| compound | symmetry | case | measured | method | remark | result |
|---|---|---|---|---|---|---|
| indium gallium nitride (In<sub>2</sub>Ga<sub>3</sub>N<sub>5</sub>) | C2 | - | - | DFT (PBEsol) | - | V/N 12.9 A^3/atom |
| cadmium zinc telluride (CdZnTe<sub>2</sub>) | R3m | (0001) in-plane biaxial strain of -3.6%, no out-of-plane cell relaxation | - | revTPSS | - | harmonic average of the effective mass of holes over crystal directions 0.207 m0 |
| Fe2PtPd | P4/mmm | spins alternating (110) planes | - | DFT (PBEsol) | - | V/N 13.2 A^3/atom |
| PdTeSe | C2/m | -1.5% uniaxial strain parallel to [010] | - | DFT (PBE) | - | electronic DOS in a window of about ±0.2 eV centered on the Fermi energy 0.462 states/eV per atom; elastic strain energy 1.189 meV per atom; stress along the uniaxial loading direction (positive for tension) -1.093 GPa |
| CSi<sub>2</sub>N<sub>4</sub> | P2<sub>1</sub>/m | - | - | DFT-LDA | without LO-TO splitting | highest optical phonon frequency at Γ 1232 cm⁻¹ |
| Ga<sub>6</sub>P<sub>2</sub>AsSb<sub>3</sub> | P3m1 | - | - | PET-MAD-S 1.6 (machine-learned potential) | - | stiffness matrix element C44 33.48 GPa; Poisson's ratio ν<sub>H</sub> in the Hill approximation 0.244; empirically predicted hardness H<sub>V</sub> 5.550 GPa; v<sub>L</sub> (polycrystal) 4.604 km s⁻¹; speed of sound (shear waves, polycrystal) 2.679 km s⁻¹; elastic Debye temperature θ<sub>D</sub> 303.1 K |
| Ag-Au-Sn compound Ag<sub>3</sub>Au<sub>3</sub>Sn<sub>2</sub> | P-6m2 | - | - | DFT (PBEsol) | - | V/N 18.4 A^3/atom |
| lithium lanthanum bismuth oxide (LiLaBi<sub>2</sub>O<sub>7</sub>) | I-4m2 | - | - | DFT (PBE) | doubtful | electronic DOS in a window of about ±0.4 eV centered on the Fermi energy 0.164 states/eV per atom |
| zinc-blende ZnS | F-43m | +0.8% uniaxial strain parallel to [111] | unstrained ZnS (cubic, F-43m): static permittivity 8.37 (single crystal, 298 K) | DFT (PBEsol) | - | static dielectric constant 9.0 |
| rubidium potassium vanadium fluoride (RbKVF<sub>6</sub>) | P2<sub>1</sub> | - | - | r2SCAN meta-GGA | - | total magnetic moment per atom 0.11 μB per atom |
| tungsten sulfide (WS<sub>2</sub>) | - | 2D sheet, in-plane ε<sub>xx</sub> = ε<sub>yy</sub> = +3% | - | PET-OMat-S+D3(BJ) (machine-learned potential) | without LO-TO splitting | highest optical phonon frequency at Γ 419 cm⁻¹ |
| InGa<sub>2</sub>As<sub>2</sub>Sb | I-4m2 | shear strain of +3.6% between the [110] and [001] directions | - | r2SCAN meta-GGA | - | lowest ω<sub>opt</sub>(Γ) (< 0 if imaginary) 57.84 cm⁻¹ |
| sodium calcium cobalt fluoride (NaCaCo<sub>2</sub>F<sub>7</sub>) | Imma | - | - | PBE+U | - | V/N 13.1 A^3/atom |
| PdAu | R-3m | -1.5% biaxial strain in the (10-10) plane, other dimensions held | - | WC | - | electronic DOS in a window of about ±0.2 eV centered on the Fermi energy 0.641 states/eV per atom; average electron speed at the Fermi level 5.189 10⁵ m/s |
| iron silicide (Fe<sub>2</sub>Si<sub>5</sub>) | P4/mmm | -1.5% biaxial strain parallel to (001) | - | DFT (PBE) | - | V/N 12.9 A^3/atom |
| In<sub>8</sub>TeS<sub>3</sub>Se<sub>4</sub> | P3m1 | +2% uniaxial strain parallel to [1-100] | - | PBE+D3(BJ) | doubtful: the gap is so narrow that the bands may be crossed or inverted | theoretical lowest direct band-gap energy E<sub>dir</sub> 0.056 eV |
| In-Bi compound InBi | P6<sub>3</sub>mc | - | InBi (P4/nmm): volume 29.88 Å³/atom (diffraction) | revPBE | - | V/N 41.0 A^3/atom |
| potassium lanthanum zirconium oxide (KLaZr<sub>2</sub>O<sub>6</sub>) | I-42m | - | - | PET-MAD-S 1.6 (machine-learned potential) | - | V/N 13.8 A^3/atom |
| indium telluride (In<sub>6</sub>Te<sub>7</sub>) | P2<sub>1</sub>/m | - | - | DFT (PBEsol) | - | ΔE<sub>f</sub> -0.24 eV atom⁻¹ |
| YAl3N4 | C2/m | - | - | DFT (PBE) | - | mean distance d<sub>avg</sub> of the 6 nearest atoms from the Al site 2.151 Å |
| 4H-Ag | - | - | - | GFN1-xTB (tight binding) | without LO-TO splitting | highest optical phonon frequency at Γ 162 cm⁻¹ |
| W<sub>2</sub>Se<sub>3</sub>Te | Pmn2<sub>1</sub> | - | - | GW (G0W0@PBEsol) | - | theoretical lowest direct band-gap energy E<sub>dir</sub> 1.117 eV |
| orthorhombic tridymite (SiO<sub>2</sub>) | C222<sub>1</sub> | -1.6% biaxial strain parallel to (100) | unstrained SiO2 (C2221): volume 15.08 Å³/atom (diffraction) | PET-OMat-S (machine-learned potential) | - | V/N 15.1 A^3/atom |
| bismuth iron aluminum oxide (Bi<sub>2</sub>FeAlO<sub>6</sub>) | R3 | +2.4% biaxial strain parallel to (11-20) | - | DFT (PBE) | - | V/N 12.8 A^3/atom |
| SnGe3Si2P8 | Pm | - | - | DFT (PBEsol) | - | ΔE<sub>f</sub> 0.13 eV atom⁻¹ |
| Ga3AlN4 | Amm2 | +2% uniaxial strain along [010] | - | DFT (PBEsol) | - | electron effective mass 0.19 m0 |
| Au-In compound AuIn<sub>4</sub> | Ccce | (010) in-plane biaxial strain of +2%, no out-of-plane cell relaxation | - | vdW-DF2 | doubtful | elastic strain energy 4.051 meV per atom |
| VMoN2 | R-3m | - | - | PET-OMat-S (machine-learned potential) | without LO-TO splitting | highest optical phonon frequency at Γ 576 cm⁻¹ |
| gallium nitride (GaN) | Fmm2 | external pressure of 1.5 GPa | - | DFT-LDA | doubtful: it includes the strain energy of another functional's geometry | ΔH relative to P63/mmc -58.35 meV per atom |
| Co-Ni-Cu compound CoNi<sub>2</sub>Cu | I-4m2 | - | - | PET-OMat-S (machine-learned potential) | - | compression modulus 184 GPa |
| anti-CdI2-type Ta<sub>2</sub>C | - | external pressure of 5 GPa | - | DFT (PBE) | - | ρλ product along [001] 19.72 10⁻¹⁶ Ω m² |
| lead germanide (PbGe) | I-4m2 | - | - | DFT (PBEsol) | - | V/N 24.9 A^3/atom |